Calculated properties

TlBiSe2 (P63/mmc), (0001) surface; r²SCAN+rVV10; ionization energy: 4.39 eV
Sc3V3CH (Cm); r²SCAN; formation energy: -0.12 eV/atom
cobalt nickel palladium arsenide Co2Ni2PdAs (Cmcm); r²SCAN; shear modulus: 54 GPa; Young's modulus: 149 GPa
Cu2Ge2O5 (Cmmm); r²SCAN; formation energy: -1.25 eV/atom
P2O5 (diphosphorus pentoxide) (C222_1); a fit to the RPA's screening (on r²SCAN's bands); inverse range of the screening: 1.37 Å⁻¹
alpha-Y2TiO5; r²SCAN; volume: 13.4 Å³/atom
LaNbSe4 (P2/c); r²SCAN+rVV10; density: 6.38 g/cm³; energy above competing phases: 129 meV/atom; cohesive energy: 5.03 eV/atom; states at Fermi level: 0.37 per eV per atom
MgSnN2 (magnesium tin nitride) (R-3m); r²SCAN+rVV10; volume: 11.1 Å³/atom
CoO(CO2)F (P4/nmm); r²SCAN+U+rVV10; net magnetic moment: 0.00 μB/atom
Fe4Co8Al3P (P4/mmm); r²SCAN; volume: 11.3 Å³/atom
strontium magnesium oxide SrMg4O5 (I4); r²SCAN+rVV10; density: 3.84 g/cm³; cohesive energy: 5.17 eV/atom
KFeO(CO3) (Pnma); r²SCAN+U; formation energy: -1.74 eV/atom
strontium molybdenum oxide Sr2MoO4 (I4/mmm); HSE06; largest atomic moment: 0.94 μB; magnetisation: 0.00 T
zinc chromium telluride ZnCr2Te4 (Fd-3m); r²SCAN; net magnetic moment: 0.86 μB/atom
calcium molybdenum oxide Ca3MoO5 (C2/c); r²SCAN; largest atomic moment: 0.99 μB; magnetisation: 0.00 T; lead of parallel spins over the best other order: -4 meV per magnetic atom
GeS2 (Ibam), no spin; r²SCAN+rVV10; formation energy: -0.36 eV/atom; vs expt.: GeS2 (P21/c): formation enthalpy -125 kJ/mol, or -0.431 eV per atom (at 298 K, by fluorine bomb calorimetry)
MnNi6Ge (Fm-3m); r²SCAN; bulk modulus: 195 GPa
Sc4B3Bi (Cm); r²SCAN; volume: 16.6 Å³/atom
sodium vanadium sulfide NaV3S6 (P-1); r²SCAN; formation energy: -1.16 eV/atom
La2Fe2GaGe3 (P1); r²SCAN; largest atomic moment: 2.72 μB; magnetisation: 0.00 T; size of the spin polarisation at Fermi level: 0.00 %; lead of parallel spins over the best other order: -10 meV per magnetic atom
ordered Bi2Te2.5Se0.5 (P2/m); rev-vdW-DF2; net magnetic moment: 0.00 μB/atom
FeHfNS2 (P3m1); r²SCAN+rVV10; density: 5.97 g/cm³; energy above competing phases: 158 meV/atom; cohesive energy: 5.66 eV/atom
ErZrSbO5 (C2/m); r²SCAN+rVV10; volume: 13.3 Å³/atom
tantalum chromium silicide Ta4CrSi3 (I4/mcm), (112)-oriented surface; r²SCAN; surface energy: 2.52 J/m2